{"formula": "K₄Li₃Be₃(BF₄)F₁₂", "sg": "Cc", "xc": "r²SCAN+rVV10", "remark": "without LO-TO splitting", "highest zone-center phonon [cm-1]": 1088}
{"formula": "HgTaO3", "sg": "C2/m", "xc": "a calculation of effective masses (r²SCAN on HSE06's structure, without spin-orbit coupling)", "hole mass in the lightest direction [mₑ]": 0.36, "hole mass in the heaviest direction [mₑ]": 4.02, "holes' distance to the next band at their edge [eV]": 0.84, "electrons' least distance to the next band, among the states near their edge [eV]": 1.09, "holes' least distance to the next band, among the states near their edge [eV]": 0.69}
{"formula": "ReZn", "sg": "P6₃/mmc", "xc": "r2SCAN meta-GGA", "volume [Å³/atom]": 15}
{"formula": "olivine-type MgAl₂S₄", "xc": "HSE06 hybrid DFT", "computed least direct gap [eV]": 4.06, "experiment": "band gap = 4.33 eV (single crystal, 13 K, optical absorption)"}
{"formula": "ScHfAl₃C₄", "sg": "P6₃mc", "xc": "PBEsol, Reuss's bound at 300 K", "Reuss bulk modulus at 300 K by PBEsol [GPa]": 178.4}
{"formula": "Ta₃Ir₃ZnSb₂", "sg": "Imm2", "xc": "DD-RSH-CAM with spin-orbit coupling", "computed band gap [eV]": 1.0}
{"formula": "LiGeSbTe₃", "sg": "P3₁", "xc": "r²SCAN+rVV10", "formation energy [eV/atom]": -0.3}
{"formula": "ScRh₃H₄", "sg": "P4̄3m", "xc": "r2SCAN meta-GGA", "volume [Å³/atom]": 9}
{"formula": "PdGe", "sg": "P213", "xc": "r²SCAN, from the optical spectrum", "plasma energy of the free electrons [eV]": 2.75}
{"formula": "RhBO₃", "sg": "R3̄c", "xc": "r²SCAN, with polar phonons by Feynman's polaron", "mass of the electrons' large polaron [mₑ]": 1.852}
{"formula": "SnTe", "sg": "Cmc2₁", "xc": "r²SCAN+rVV10", "volume [Å³/atom]": 32, "experiment": "SnTe (Fm-3m): volume = 31.11 Å³/atom (diffraction)"}
{"formula": "Bi₄SnTe₇", "sg": "P3̄m1", "xc": "rev-vdW-DF2", "volume [Å³/atom]": 34}